{"compound": "Al3PAs2", "space_group": "P3m1", "system": "+1.5% biaxial strain in the (0001) plane, other dimensions held", "method": "DFT-PBEsol", "static dielectric constant": 11.5}
{"compound": "titania", "space_group": "P3221", "expt.": "TiO2 (rutile, P42/mnm): static permittivity 100 (ceramic)", "method": "DFT-PBEsol", "static dielectric constant": 8.1}
{"compound": "Y2InN3", "space_group": "P-3m1", "method": "DFT-PBEsol", "static dielectric constant": 43.0}
{"compound": "MgZnO2", "space_group": "P3m1", "method": "DFT (LDA)", "static dielectric constant": 7.4}
{"compound": "CsSr2AsI2", "space_group": "P-6m2", "method": "DFT-PBEsol", "remark": "doubtful", "static dielectric constant": 10.2}
{"compound": "calcium nitride bromide", "space_group": "R-3m", "method": "DFT-PBEsol", "static dielectric constant": 13.6}
{"compound": "HfPtSi", "space_group": "F-43m", "method": "DFT-PBE", "static dielectric constant": 19.4}
{"compound": "MgCdZnO3", "space_group": "P3m1", "system": "(11-20) in-plane biaxial strain of +2%", "method": "DFT-PBEsol", "remark": "doubtful", "static dielectric constant": 22.1}
{"compound": "InAlO3", "space_group": "P63/mmc", "system": "(0001) in-plane biaxial strain of +1%", "method": "DFT-PBEsol", "static dielectric constant": 10.6}
{"compound": "anatase-type zirconium dioxide", "system": "ε_biax = +2% in the (001) plane, all other strains zero", "expt.": "unstrained ZrO2 (phase not stated): static permittivity 24", "method": "DFT-PBEsol", "static dielectric constant": 18.8}
{"compound": "zircon-type LuPO4", "space_group": "I41/amd", "method": "DFT-PBEsol", "static dielectric constant": 9.0}
{"compound": "ordered Sn0.5Si0.5C", "space_group": "P-4m2", "system": "(001) in-plane biaxial strain of +1.6%", "method": "DFT-PBE", "static dielectric constant": 12.8}
{"compound": "ordered AlP0.5As0.5", "space_group": "R3m", "system": "+1.5% uniaxial deformation along [0001]", "method": "DFT-PBE", "static dielectric constant": 11.0}
{"compound": "LiBO2", "space_group": "I-42d", "method": "DFT-PBEsol", "static dielectric constant": 7.7}
{"compound": "silicon dioxide", "space_group": "C2/c", "system": "-3% uniaxial deformation along [010]", "expt.": "unstrained SiO2 (phase not stated): static permittivity 3.9", "method": "DFT-PBEsol", "static dielectric constant": 4.2}
{"compound": "h-ScN", "space_group": "P63/mmc", "system": "-2% uniaxial strain along [0001]", "expt.": "ScN (Fm-3m): static permittivity 29.5 (film, spectroscopic ellipsometry)", "method": "DFT-PBEsol", "remark": "doubtful", "static dielectric constant": 24.3}
{"compound": "LaYO3", "space_group": "P3m1", "expt.": "LaYO3 (Pnma): static permittivity 29 (film, La2O3 and Y2O3 combined 1:1)", "method": "DFT-PBEsol", "static dielectric constant": 21.7}
{"compound": "wurtzite cadmium sulphide", "space_group": "P63mc", "system": "+2% uniaxial deformation along [11-20]", "expt.": "unstrained CdS (P63mc): static permittivity 9.53 (single crystal, SAW substrate)", "method": "DFT-PBEsol", "remark": "doubtful", "static dielectric constant": 9.7}
{"compound": "ordered LaCl1.5I1.5", "space_group": "Amm2", "method": "PBE+D3(BJ)", "static dielectric constant": 11.3}
{"compound": "hafnium orthosilicate", "space_group": "F-43m", "system": "(111) in-plane biaxial strain of +2%", "expt.": "unstrained HfSiO4 (I41/amd): static permittivity 9.71 (powder, LCR meter at 1 MHz)", "method": "DFT-PBE", "static dielectric constant": 3.9}
{"compound": "RbI", "space_group": "Fm-3m", "system": "on the lattice of RbBr", "expt.": "unstrained RbI (Fm-3m): static permittivity 4.94", "method": "revPBE", "static dielectric constant": 4.7}
{"compound": "tetragonal bismuth oxide iodide", "space_group": "P4/nmm", "method": "PBE+D3(BJ)", "static dielectric constant": 44.0}
{"compound": "ordered In0.25Ga0.75P", "space_group": "R3m", "method": "DFT-PBEsol", "remark": "doubtful", "static dielectric constant": 13.4}
{"compound": "Cs2PtH3F3", "space_group": "Fmm2", "method": "DFT-PBEsol", "static dielectric constant": 6.5}
{"compound": "Sr2CaF6", "space_group": "Immm", "system": "ε_biax = +3.6% in the (001) plane, all other strains zero", "method": "DFT-PBEsol", "static dielectric constant": 11.0}
{"compound": "w-BN", "space_group": "P63mc", "system": "+3% biaxial strain in the (0001) plane", "expt.": "unstrained BN (cubic): static permittivity 7.1 (polycrystal, 298 K, hot-pressed compact of crystallites, infrared reflectivity oscillator analysis)", "method": "DFT-PBE", "static dielectric constant": 7.2}
{"compound": "beta-germanium(IV) nitride", "space_group": "P63/m", "system": "ε_biax = -3.6% in the (0001) plane, all other strains zero", "expt.": "Ge3N4 (phase not stated): static permittivity 6.5 (film)", "method": "DFT-PBEsol", "static dielectric constant": 11.0}
{"compound": "ice VIII (water)", "expt.": "H2O (ice, P63/mmc): static permittivity 98 (253 K, approximate value)", "method": "PBE+D3(BJ)", "static dielectric constant": 4.5}
{"compound": "rock-salt magnesium telluride", "expt.": "MgTe (β, wurtzite, P63mc): static permittivity 6.1", "method": "DFT-PBEsol", "static dielectric constant": 23.2}
{"compound": "zinc-blende gallium(III) phosphide", "space_group": "F-43m", "expt.": "static permittivity 10.7 (table mostly at 300 K)", "method": "DFT-PBEsol", "static dielectric constant": 12.6}
{"compound": "ordered ZnSe0.25S0.75", "space_group": "P-43m", "method": "r²SCAN+D4", "static dielectric constant": 8.7}
{"compound": "ordered Ge0.5Si0.5C", "space_group": "P3m1", "system": "(0001) in-plane biaxial strain of +2%", "method": "DFT-PBEsol", "static dielectric constant": 11.1}